DFT results

ordered RuAs1.5P0.5 (#6) (under biaxial strain of -2.4% in the (001) plane) was studied in HSE06, where its V/N equals 15 Å³ per atom. sodium peroxide (#64) was studied in HSE06, where its calculated band gap equals 4.4 eV. Ni5PdPtFe (#123) was studied in PET-OMat-S (machine-learned potential), where its lowest q = 0 optical phonon frequency ν_opt (minus sign if imaginary) equals 111.3 cm^-1. As measured, unstrained BiOBr (P4/nmm) has a volume of 20.64 Å³/atom (diffraction). tetragonal bismuth oxybromide (#129) (under biaxial strain of -1.5% in the (001) plane) was studied in PET-OMAD-S+D3(BJ) (machine-learned potential) (remark: doubtful: it relaxed to a cell whose proportions differ from the given one's by over 8%), where its V/N equals 19 Å³ per atom. Within OFR2, Sr2HfH8 (C2/m) (remark: doubtful: it includes the strain energy of another functional's geometry) is found to have a heat of formation of -0.3 eV atom⁻¹. Fr3Cs2AgSbP (R3m) was studied in PBEsol, where its m_e* equals 0.16 m_e. Within rVV10, C20H8N2S4 (P21) is found to have a m_e* of 4.55 m_e. CaC2-II (C2/c) (on the lattice of EuC2) was studied in HSE06 (remark: doubtful: the cell isn't fully relaxed), where its calculated band gap equals 3.7 eV. Mo3Ti4 (#8) (under 10 GPa pressure) was studied in HSE06, where its V/N equals 15 Å³ per atom. In the lab, Ni (fcc, Fm-3m) shows an ordered moment of 0.6 μB (for Ni, 0 K, neutron diffraction). Within PBEsol, Ni (Pm-3n) is found to have a DOS within ~0.2 eV of E_F of 1.999 states/eV per atom, a spin polarization P close to the Fermi level of -79.61 % and a highest spin moment of any atom of 0.620 μ_B. Within MACE-MPA-0 (machine-learned potential), SnMnAgTlBr6 (#146) is found to have a V/N of 32 Å³ per atom. Within HISS, Au3Co3Mn2 (#47) (constrained to the Mn2Pd3Au3 lattice) (remark: doubtful: the cell isn't fully relaxed) is found to have a DOS within ~0.2 eV of E_F of 0.357 states/eV per atom, a spin polarization P close to the Fermi level of -35.33 % and a highest spin moment of any atom of 4.430 μ_B. montroydite (mercuric oxide) (-0.75% [100] uniaxial strain) was studied in r2SCAN+rVV10, where its strain-induced change in total energy equals 0.278 meV per atom and its stress along the uniaxial loading direction (positive for tension) equals -0.675 GPa. Within PET-OMat-S (machine-learned potential), indium monotelluride-I (uniaxial strain ∥ [001]: +2.4%, transverse dimensions constant) is found to have a strain-induced change in total energy of 2.638 meV per atom and a stress along the uniaxial loading direction (positive for tension) of 1.014 GPa. SrBaKO6At (#216) was studied in PBEsol, where its D_calc equals 5.742 g/cm^3, its ⟨d_NN⟩ equals 2.238 Å, its lattice parameter a equals 8.704 Å and its average K-site bond length (6 nearest neighbors) equals 2.376 Å. Zn4RuLu (#216) was studied in r²SCAN (remark: doubtful: the average over energy may be far from the value at the Fermi level itself, and can even change the other way), where its DOS within ~0.2 eV of E_F equals 0.557 states/eV per atom. Within mBEEF, Bi2SnMg (#122) (under 3 GPa pressure) is found to have a V/N of 35 Å³ per atom. C5H8F4N2O (#15) (under 2 GPa pressure) was studied in optB88-vdW, where its calculated E_g^dir equals 4.321 eV. Within PET-OMat-S (machine-learned potential), IrTaNb2O8 (#44) is found to have a lowest q = 0 optical phonon frequency ν_opt (minus sign if imaginary) of 115.4 cm^-1. Within HSE06+D3, La2PbI2 (R-3m) (+1% biaxial strain in the (001) plane) is found to have a lattice parameter a of 4.700 Å, a c-axis lattice parameter of 32.48 Å, a D_calc of 5.924 g/cm^3, a ⟨d_NN⟩ of 3.274 Å, a distance from lanthanum to the closest atom in its first coordination shell of 3.243 Å and a longest La–neighbour distance in the first coordination sphere of 3.323 Å. Within HSE06, Fe6NiPtN2 (P4/mmm) (P4/mmm order with 33% unlike pairs) is found to have a calculated band gap of 0.0 eV. CuNi2Co2 (#160) was studied in EAM (force field), where its elastic tensor component C44 equals 61.56 GPa, its ν_VRH equals 0.309, its longitudinal wave velocity of the polycrystalline aggregate equals 5.412 km s⁻¹, its transverse elastic wave velocity in the polycrystal equals 2.843 km s⁻¹ and its Θ_D (elastic) equals 423.5 K. Within HSE06, Si4H8N2S2 (C2/c) is found to have a calculated E_g^dir of 4.714 eV and a direction-averaged hole mass m_h (harmonic mean) of 3.853 m_e. ScSiGe (#63) was studied in MS1 (remark: doubtful: it includes the strain energy of another functional's geometry), where its heat of formation equals -0.4 eV atom⁻¹.